Computed values

Formula & Symmetry & Theory & Cell volume per atom [Å^3/atom] & experimental value \\
\hline
TlBi$_{2}$F$_{7}$ & P2$_{1}$/c, #14 & r²SCAN+rVV10 & 16.0 & - \\
Lu$_{6}$Ni$_{2}$Ga & Immm, #71 & r²SCAN & 22.4 & - \\
Cu$_{2}$V$_{2}$O$_{7}$ & P$\bar{1}$, #2 & r²SCAN+U & 12.2 & volume = 12.24 Å³/atom (diffraction) \\
LiCuIn$_{2}$S$_{4}$ & I$\bar{4}$, #82 & r²SCAN & 21.9 & - \\
Fe$_{3}$O$_{2}$(BO$_{3}$) ludwigite & Pbam, #55 & r²SCAN+U & 10.0 & volume = 9.94 Å³/atom (diffraction) \\
AlGeTe3 & P-31m & r²SCAN+rVV10 & 29.9 & - \\
Ba$_{5}$Y$_{3}$Se$_{8}$ & R$\bar{3}$m, #166 & r²SCAN & 30.8 & - \\
Al$_{11}$O$_{15}$N & P1, #1 & r²SCAN & 9.2 & - \\